First-principles data

DFT (PBEsol) run on Sc5CuSe6S2 [R3m], +0.5% biaxial strain in the (0001) plane finished: cell volume per atom = 22.8 Å^3/atom
r2SCAN+D3(BJ) run on As1 Bi2 Se2 [C2/m, no. 12], at 2 GPa finished: cell volume per atom = 26.4 Å^3/atom
r2SCAN-L run on yttrium scandium oxide (Y2Sc2O) [P4/mmm, no. 123], at 8 GPa finished: cell volume per atom = 19.7 Å^3/atom
DFT (PBEsol) run on C5 Si4 Ti1 [R3m, no. 160], +2% uniaxial strain along [1-100] finished: cell volume per atom = 11.0 Å^3/atom
PET-OMat-S (machine-learned potential) run on Ru3Co2Rh3 [Pmm2], at 5 GPa finished: cell volume per atom = 12.9 Å^3/atom
EAM (force field) run on Ta4CoCu3Al4 [Amm2], at 10 GPa finished: cell volume per atom = 14.1 Å^3/atom
r2SCAN meta-GGA run on Pd8 S1 Se1 [P-4, no. 81], +1.6% uniaxial strain along [100] finished: cell volume per atom = 15.5 Å^3/atom
PET-OMat-S (machine-learned potential) run on HfPtMn intermetallic [I4mm, no. 107] finished: cell volume per atom = 16.7 Å^3/atom
SevenNet-0 (machine-learned potential) run on B2 C1 S1 [I-42d, no. 122] finished: cell volume per atom = 8.7 Å^3/atom
HSE06 hybrid DFT run on MnPd intermetallic [P4/mmm, no. 123], at 3 GPa (remark: not the ground state) finished: cell volume per atom = 15.2 Å^3/atom; vs experiment: MnPd (P4/mmm) at ambient pressure: volume = 14.84 Å³/atom (diffraction)
DFT (PBEsol) run on FeCo2Pt5 [Cm] finished: cell volume per atom = 13.7 Å^3/atom
HSE06 hybrid DFT run on lanthanum yttrium oxide (LaY2O4) [Cmcm, no. 63], +0.75% biaxial strain in the (001) plane finished: cell volume per atom = 14.8 Å^3/atom
HSE06 hybrid DFT run on Al1 La1 O6 P2 [R-3m, no. 166], at 15 GPa finished: cell volume per atom = 10.5 Å^3/atom
HSE06 hybrid DFT run on strontium lead hydride (Sr3PbH2) [Cmcm, no. 63] finished: cell volume per atom = 27.6 Å^3/atom
HSE06 hybrid DFT run on magnesium iridium oxide (Mg2IrO4) [P2/m, no. 10] finished: cell volume per atom = 10.5 Å^3/atom
DFT-LDA run on Ni2InBi intermetallic [P4mm, no. 99] finished: cell volume per atom = 16.8 Å^3/atom
MACE-MPA-0 (machine-learned potential) run on zirconium tungsten oxide (Zr7W6O30) [P3, no. 143] finished: cell volume per atom = 14.6 Å^3/atom
r2SCAN meta-GGA run on lead tin telluride (PbSnTe2) [P4/mmm, no. 123] finished: cell volume per atom = 33.7 Å^3/atom
DFT (PBEsol) run on Fe8Al intermetallic [I4/mmm, no. 139] finished: cell volume per atom = 11.0 Å^3/atom
DFT (PBEsol) run on magnesium mercury sulfide (MgHgS2) [Cm, no. 8], -2% biaxial strain in the (001) plane finished: cell volume per atom = 23.6 Å^3/atom
HSE06 hybrid DFT run on barium magnesium copper arsenide (Ba3Mg2Cu2As4) [P-3m1, no. 164] finished: cell volume per atom = 26.0 Å^3/atom
HSE06 hybrid DFT run on Au1 Ca2 Cl1 O2 [R-3m, no. 166], -2% biaxial strain in the (0001) plane finished: cell volume per atom = 18.5 Å^3/atom
MACE-MPA-0 (machine-learned potential) run on yttrium scandium indium nitride (YSc2InN) [P4/mmm, no. 123], -1.5% biaxial strain in the (100) plane finished: cell volume per atom = 19.1 Å^3/atom
HSEsol+SOC run on lutetium iridium boride (Lu2Ir5B4) [Fmmm, no. 69] finished: cell volume per atom = 13.2 Å^3/atom
DFT (PBEsol) run on NiAu2 [I4/mmm] (remark: doubtful: it relaxed to a cell whose proportions differ from the given one's by over 8%) finished: cell volume per atom = 14.8 Å^3/atom
r2SCAN meta-GGA run on MoCo3 intermetallic [P4/mmm, no. 123] (remark: doubtful) finished: cell volume per atom = 12.0 Å^3/atom; vs experiment: MoCo3 (P63/mmc): volume = 11.69 Å³/atom (diffraction)
DFT (PBEsol) run on zirconium nitride (Zr5N4) [R-3m, no. 166] finished: cell volume per atom = 13.1 Å^3/atom
DFT (PBEsol) run on UNiGa5 intermetallic [P4/mmm, no. 123] (remark: not the ground state) finished: cell volume per atom = 16.7 Å^3/atom; vs experiment: volume = 17.32 Å³/atom (diffraction)
MACE-MPA-0 (machine-learned potential) run on Ti4PtNiAl6 intermetallic [Imm2, no. 44], +1% biaxial strain in the (001) plane finished: cell volume per atom = 15.3 Å^3/atom
PET-OMat-S (machine-learned potential) run on MgZnLa2In2 intermetallic [Cmme, no. 67] finished: cell volume per atom = 28.0 Å^3/atom
r2SCAN meta-GGA run on Ga5Sn3 intermetallic [P4/mmm, no. 123] finished: cell volume per atom = 21.5 Å^3/atom
DFT (PBEsol) run on yttrium cobalt carbide (YCoC) [P4_2/mmc, no. 131] finished: cell volume per atom = 14.6 Å^3/atom